According to r2SCAN+rVV10, RbPrS2 (R-3m) has a highest vibration at Γ, without the longitudinal shift of 259 cm⁻¹, a frequency of the strongest Raman line of 207 cm⁻¹, a scattering efficiency of the strongest Raman line above 50 cm⁻¹ of 298.5 10⁻⁹ per cm and steradian, a share of the strongest Raman line in the spectrum's area of 83 % and a scattering efficiency of all the Raman lines above 50 cm⁻¹, longitudinal ones aside of 360.7 10⁻⁹ per cm and steradian.
At the r²SCAN level, silicon disulfide (I-43m) shows a highest vibration at Γ, without the longitudinal shift of 568 cm⁻¹, a strongest Raman line between 120 and 400 cm⁻¹ of 334 cm⁻¹, a scattering efficiency of the strongest Raman line between 120 and 400 cm⁻¹ of 621.4 10⁻⁹ per cm and steradian, a share of the strongest Raman line between 120 and 400 cm⁻¹ in the spectrum's area of 55 % and a scattering efficiency of all the Raman lines between 120 and 400 cm⁻¹, longitudinal ones aside of 1012.9 10⁻⁹ per cm and steradian. In experiments on SiS2 (bulk chain structure of edge-sharing tetrahedra, Ibam), the highest zone-centre phonon is 630 cm⁻¹ (Raman).
At the r²SCAN level, marcasite-type iron diphosphide shows a highest vibration at Γ, without the longitudinal shift of 497 cm⁻¹, a share of the strongest infrared line in the strength of all of 45 %, a strength of the strongest infrared line of 1527 km/mol per formula unit, a strength per volume of all the infrared lines of 89.63 km/mol per Å³ and a frequency of the strongest infrared line of 319 cm⁻¹.
At the r²SCAN level, MgCoB4 (Pbam) shows a highest vibration at Γ, without the longitudinal shift of 1036 cm⁻¹, a lowest optical vibration of 148 cm⁻¹ and a root-mean-square frequency of the vibrations of 572 cm⁻¹.
According to r2SCAN+rVV10, tolbachite (CuCl2) (C2/m) has a highest vibration at Γ, without the longitudinal shift of 311 cm⁻¹, a frequency of the strongest infrared line of 282 cm⁻¹, a share of the strongest infrared line in the strength of all of 64 %, a strength of the strongest infrared line of 166 km/mol per formula unit and a strength per volume of all the infrared lines of 4.08 km/mol per Å³.
According to r²SCAN, orthorhombic MnAl6 has a highest vibration at Γ, without the longitudinal shift of 449 cm⁻¹, a lowest optical vibration of 87 cm⁻¹ and a root-mean-square frequency of the vibrations of 264 cm⁻¹.
According to r²SCAN, ferroselite (iron diselenide) has a highest vibration at Γ, without the longitudinal shift of 317 cm⁻¹, a share of the strongest infrared line in the strength of all of 34 %, a strength of the strongest infrared line of 412 km/mol per formula unit, a strength per volume of all the infrared lines of 24.80 km/mol per Å³ and a frequency of the strongest infrared line of 314 cm⁻¹.
At the r²SCAN level, Li2Ca3Pr3Zn4 (P4/mmm) shows a highest vibration at Γ, without the longitudinal shift of 284 cm⁻¹, a lowest optical vibration of 34 cm⁻¹ and a frequency of Ca in step with its own copies of 115 cm⁻¹.
At the r2SCAN+U level, CuMgV2O7 (P2/c) shows a highest vibration at Γ, without the longitudinal shift of 1003 cm⁻¹, a share of the strongest infrared line in the strength of all of 25 %, a strength of the strongest infrared line of 2838 km/mol per formula unit, a strength per volume of all the infrared lines of 83.85 km/mol per Å³ and a frequency of the strongest infrared line of 698 cm⁻¹.
According to r²SCAN, NaPd3Tl4Pb (P6/mmm) has a highest vibration at Γ, without the longitudinal shift of 194 cm⁻¹, a lowest optical vibration of 13 cm⁻¹ and a frequency of Na in step with its own copies of 81 cm⁻¹.
According to r²SCAN, ScRu3B2 (P6/mmm) has a highest vibration at Γ, without the longitudinal shift of 661 cm⁻¹ and a lowest optical vibration of -81 cm⁻¹.
According to r²SCAN, Sc7Ti4N12 (P-1) has a highest vibration at Γ, without the longitudinal shift of 678 cm⁻¹.
At the r²SCAN level, BaAg8 (Imm2) shows a highest vibration at Γ, without the longitudinal shift of 190 cm⁻¹, a lowest optical vibration of 21 cm⁻¹ and a frequency of Ba in step with its own copies of 56 cm⁻¹.
At the r2SCAN+U level, Ba2NiWO6 (Fm-3m) shows a highest vibration at Γ, without the longitudinal shift of 814 cm⁻¹, a share of the strongest infrared line in the strength of all of 48 %, a strength of the strongest infrared line of 4929 km/mol per formula unit, a strength per volume of all the infrared lines of 77.50 km/mol per Å³ and a frequency of the strongest infrared line of 317 cm⁻¹. Measurements on it find a highest zone-centre phonon of 816 cm⁻¹ (powder, Raman).
According to r2SCAN+U, CaCu3O4 (Pm-3n) has a highest vibration at Γ, without the longitudinal shift of 567 cm⁻¹, a share of the strongest infrared line in the strength of all of 49 %, a strength of the strongest infrared line of 1868 km/mol per formula unit and a strength per volume of all the infrared lines of 44.63 km/mol per Å³.
According to r2SCAN+U, AgCuRh2O4 (P-6m2) has a highest vibration at Γ, without the longitudinal shift of 693 cm⁻¹, a share of the strongest infrared line in the strength of all of 77 %, a strength of the strongest infrared line of 2412 km/mol per formula unit, a strength per volume of all the infrared lines of 32.02 km/mol per Å³ and a frequency of the strongest infrared line of 563 cm⁻¹.
At the r²SCAN level, CeV4O12 (P4/nbm) shows a highest vibration at Γ, without the longitudinal shift of 994 cm⁻¹, a share of the strongest infrared line in the strength of all of 60 %, a strength of the strongest infrared line of 18010 km/mol per formula unit, a strength per volume of all the infrared lines of 110.88 km/mol per Å³ and a frequency of the strongest infrared line of 761 cm⁻¹.
At the r²SCAN level, polar orthorhombic zirconium oxide shows a highest vibration at Γ, without the longitudinal shift of 724 cm⁻¹, a scattering efficiency of the strongest Raman line between 120 and 400 cm⁻¹ of 151.9 10⁻⁹ per cm and steradian, a share of the strongest Raman line between 120 and 400 cm⁻¹ in the spectrum's area of 16 % and a scattering efficiency of all the Raman lines between 120 and 400 cm⁻¹, longitudinal ones aside of 635.6 10⁻⁹ per cm and steradian. Measurements on ZrO2 (monoclinic, P21/c) find a highest zone-centre phonon of 753 cm⁻¹ (powder, Raman spectroscopy).
At the r2SCAN+rVV10 level, InAl2BiSb2 (Imm2) shows a highest vibration at Γ, without the longitudinal shift of 322 cm⁻¹, a share of the strongest infrared line in the strength of all of 31 %, a strength of the strongest infrared line of 347 km/mol per formula unit and a strength per volume of all the infrared lines of 5.93 km/mol per Å³.
According to r2SCAN+rVV10, mercury(I) perrhenate (P-1) has a highest vibration at Γ, without the longitudinal shift of 1002 cm⁻¹, a strongest Raman line between 120 and 400 cm⁻¹ of 159 cm⁻¹, a scattering efficiency of the strongest Raman line between 120 and 400 cm⁻¹ of 392.6 10⁻⁹ per cm and steradian, a share of the strongest Raman line between 120 and 400 cm⁻¹ in the spectrum's area of 13 % and a scattering efficiency of all the Raman lines between 120 and 400 cm⁻¹, longitudinal ones aside of 1105.3 10⁻⁹ per cm and steradian.
According to r²SCAN, LiTi4N4 (I4/m) has a highest vibration at Γ, without the longitudinal shift of 656 cm⁻¹.
At the r2SCAN+U level, ZnMnO2 (I-42d) shows a highest vibration at Γ, without the longitudinal shift of 530 cm⁻¹, a share of the strongest infrared line in the strength of all of 68 %, a strength of the strongest infrared line of 1374 km/mol per formula unit, a strength per volume of all the infrared lines of 40.52 km/mol per Å³ and a frequency of the strongest infrared line of 391 cm⁻¹.
According to r2SCAN+U, Pr2NpO4Se (R-3m) has a highest vibration at Γ, without the longitudinal shift of 542 cm⁻¹, a share of the strongest infrared line in the strength of all of 43 %, a strength of the strongest infrared line of 2883 km/mol per formula unit, a strength per volume of all the infrared lines of 47.76 km/mol per Å³ and a frequency of the strongest infrared line of 275 cm⁻¹.
At the r²SCAN level, YGaPb8 (Cmmm) shows a highest vibration at Γ, without the longitudinal shift of 132 cm⁻¹ and a lowest optical vibration of -14 cm⁻¹.